Calculated properties

Crystal	Symmetry	System	observed	Theory	Remark	Result
KInF<sub>3</sub>	R-3, No. 148	-	-	SevenNet-l3i5 (machine-learned potential)	-	mean atomic volume 19 A^3/atom
moganite (SiO2)	C2/c	Yb substituting for Si (site 2 of 2), 1 in 12	-	DFT (r2SCAN)	-	substitution energy 3.4 eV
IrAlO<sub>4</sub>	Cmmm, No. 65	-	-	MACE-MPA-0 (machine-learned potential)	-	mean atomic volume 10 A^3/atom
stibnite antimony sulfide	-	mercury on the antimony site (3-fold site), 1 out of 16	-	DFT (LDA)	doubtful	net magnetic moment of the simulation cell (spin only) 0.001 Bohr magnetons; largest single-site spin moment (m<sub>max</sub>) 0.000 Bohr magnetons
Ca<sub>2</sub>Pd<sub>3</sub>Sb	P6<sub>3</sub>/mmc, No. 194	-	-	DFT-PBEsol	-	density of states within about 0.4 eV of the Fermi energy 0.483 states/eV per atom; Hill shear modulus 41.61 GPa; polycrystalline Young's modulus (Hill) 109.4 GPa; C<sub>11</sub> 162.2 GPa; C<sub>12</sub> 59.11 GPa; C<sub>13</sub> 65.67 GPa
CuI<sub>2</sub>O<sub>6</sub>	P2<sub>1</sub>/m, No. 11	neutral oxygen vacancy (site 3 of 4), cell size N<sub>atoms</sub> = 36	-	HSE06+D3(BJ)	doubtful	computed maximum gap around the Fermi energy 1.836 eV
Ca2BiF	P21/c	-	-	hybrid DFT (HSE06)	-	computed smallest direct gap 1.469 eV
potassium chromite(11-20)	P6<sub>3</sub>/mmc, No. 194	thickness t = 4.6 Å	-	DFT-PBEsol	not the ground state	magnetic moment per atom 0.8 Bohr magnetons per atom
SiSn	Pmna, No. 53	gallium on the tin site, 1 out of 16	-	DFT-PBEsol	-	density of states within about 0.4 eV of the Fermi energy 0.124 states/eV per atom
EuPd<sub>3</sub>	-	(111) film, thickness ≈ 7 Å	-	DFT (r2SCAN)	-	magnetic moment per atom 1.6 Bohr magnetons per atom
W<sub>3</sub>Si<sub>5</sub>C<sub>8</sub>	Cm, No. 8	neutral tungsten vacancy (site 3 of 3), cell size N<sub>atoms</sub> = 32	-	DFT (r2SCAN)	-	mean outward relaxation of the nearest neighbours around the defect 0.001 Å; maximum host-atom displacement 0.156 Å
Y3MnAl3Si2	P-62m	-	-	MACE-MPA-0 (machine-learned potential)	not the ground state	Hill shear modulus 61.42 GPa; polycrystalline Young's modulus (Hill) 147.8 GPa; C<sub>11</sub> 138.2 GPa; C<sub>12</sub> 36.60 GPa; C<sub>13</sub> 56.86 GPa; C<sub>33</sub> 184.9 GPa
Hf<sub>4</sub>ZrCo<sub>5</sub>	P4/mmm, No. 123	-	-	DFT (r2SCAN)	doubtful	C<sub>33</sub> 264.6 GPa; C<sub>44</sub> 77.50 GPa; largest single-site spin moment (m<sub>max</sub>) 1.443 Bohr magnetons; ν<sub>H</sub> 0.269; polycrystalline longitudinal sound velocity 4.718 km s⁻¹; transverse sound velocity v<sub>t</sub> of the polycrystalline aggregate 2.652 km s⁻¹
Sr<sub>5</sub>Bi<sub>2</sub>O<sub>2</sub>	P4/mmm, No. 123	-	-	DFT (r2SCAN)	-	K<sub>0</sub> 46 GPa
InGa<sub>3</sub>N<sub>2</sub>As<sub>2</sub>	R3m, No. 160	oxygen on the nitrogen site (next to 4 Ga), 25% O substitution	-	hybrid DFT (HSE06)	doubtful	net magnetic moment of the simulation cell (spin only) 0.125 Bohr magnetons; largest single-site spin moment (m<sub>max</sub>) 0.030 Bohr magnetons
V4ZnC2S	P-6m2	-	-	DFT-PBEsol	-	mean atomic volume 11 A^3/atom
LaAu3Ge	Cm	(010) surface, 13.0 Å film	-	hybrid DFT (HSE06)	-	density of states within about 0.2 eV of the Fermi energy 0.374 states/eV per atom
2H-cuprous aluminate	P6<sub>3</sub>/mmc, No. 194	platinum on the aluminum site, 25% Pt substitution	-	DFT (r2SCAN)	-	a-axis length 2.881 Å; c-axis length 11.65 Å; doped-site bond distance d<sub>avg</sub>, averaged over the 6 nearest neighbours 2.281 Å; relative change in volume per atom 5.496 %
RhPd<sub>5</sub>(010)	Cmmm, No. 65	thickness t = 17.4 Å	-	DFT (r2SCAN)	-	density of states within about 0.2 eV of the Fermi energy 1.932 states/eV per atom
In<sub>4</sub>Ga<sub>3</sub>P<sub>6</sub>As	Imm2, No. 44	neutral indium vacancy (site 2 of 4), cell size N<sub>atoms</sub> = 28	-	r2SCAN+D3(BJ)	doubtful: the moment doesn't fit the electron count, so bands are partly filled on this k-mesh	net magnetic moment of the simulation cell (spin only) 1.344 Bohr magnetons; largest single-site spin moment (m<sub>max</sub>) 0.215 Bohr magnetons
Heusler ScAg<sub>2</sub>In	-	neutral indium on the silver site, cell size N<sub>atoms</sub> = 64	-	DFT (r2SCAN)	doubtful	density of states within about 0.4 eV of the Fermi energy 0.388 states/eV per atom
ScAsTe	Pnma, No. 62	-	-	HISS	-	computed band gap 0.7 eV
zirconium diiodide	-	sulfur on the iodine site (site 1 of 2) in a sheet, 1 out of 24	-	r2SCAN+D3(BJ)-ATM	-	net magnetic moment of the simulation cell (spin only) 1 Bohr magnetons; largest single-site spin moment (m<sub>max</sub>) 0.553 Bohr magnetons
lithium peroxide	P-6m2, No. 187	-	LiO (P63/mmc): volume = 8.37 Å³/atom (diffraction)	PET-MAD-S 1.6 (machine-learned potential)	-	mean atomic volume 8 A^3/atom